At the DFT (PBEsol) level, AlO (I4/mmm) shows an atomic volume of 12.8 A^3/atom. According to r2SCAN meta-GGA, Sc6Bi2SbS3 (No. 12) (ε_[010] = +1.6%, uniaxial) (remark: without LO-TO splitting) has an ω_max(Γ) of 294 cm-1. Experimentally, LaPd2Al3 (P6/mmm) has a volume of 18.51 Å³/atom (diffraction). At the r2SCAN meta-GGA level, LaPd2Al3 (No. 191) shows an atomic volume of 18.6 A^3/atom. At the HSE06 hybrid DFT level, PtSiP2 (P-4m2) (on the lattice of NiSiP2) shows a density of states within about 0.2 eV of the Fermi energy of 0.211 states/eV per atom and a mean Fermi speed of 7.374 10⁵ m/s. According to r2SCAN meta-GGA, Hf2N2S (No. 164) has an enthalpy of formation of -2.06 eV/atom. According to SevenNet-0 (machine-learned potential), AgZn2InS4 (No. 121) has a bulk modulus B of 60 GPa. According to r2SCAN meta-GGA, Y2Zr2Zn3Cd (No. 107) has an atomic volume of 21.2 A^3/atom. At the DFT-LDA level, Rb2TeO2F4 (No. 87) (ε_[001] = -1.6%, uniaxial) shows an elastic strain energy of 1.395 meV/atom and a uniaxial stress σ (positive in tension) of -0.294 GPa. According to r2SCAN meta-GGA, Li2LaAlO4 (No. 121) (remark: doubtful: two programs disagree under PBEsol) has a conduction-band effective mass of 1.03 m_e. Experimentally, WO3 (yellow, P21/c) has a formation enthalpy of -840 kJ/mol (298 K). According to r2SCAN meta-GGA, WO3 (P21/c) has an enthalpy of formation of -2.31 eV/atom. According to HSE06 hybrid DFT, ZnIn2S2Se2 (P1) has a unit-cell parameter a of 5.630 Å, a lattice parameter b of 5.672 Å, a cell length c of 6.941 Å, a density of 4.692 g/cm^3, an average nearest-neighbor distance of 2.432 Å and a d_min(Se–first shell) of 2.483 Å. At the r2SCAN meta-GGA level, Mn3Ag3O4 (No. 166) (remark: not the ground state) shows a density of 5.562 g/cm^3, an average nearest-neighbor distance of 1.980 Å, a unit-cell parameter a of 6.260 Å, a cell length c of 14.58 Å and an average Mn-site bond length (2 nearest neighbors) of 1.893 Å. According to PBEsol+DMFT, LaYMn2Ru2P4 (No. 21) has a maximum PM-phase persistent d-shell moment of 0.393 μB, a largest instantaneous d-electron local moment of 1.939 μB and a quasiparticle mass renormalization of 1.293. According to vdW-DF2, ZrRuI6 (P31m) has an atomic volume of 38.1 A^3/atom. At the r2SCAN meta-GGA level, Ga5AlN6 (No. 65) (ε_biax = +2% in the (001) plane, all other strains zero) shows a static k value of 75.7. At the rMS-RPBEl level, Ta6Mn4CoPd (No. 139) shows a net magnetic moment μ of 0.16 μ_B/atom.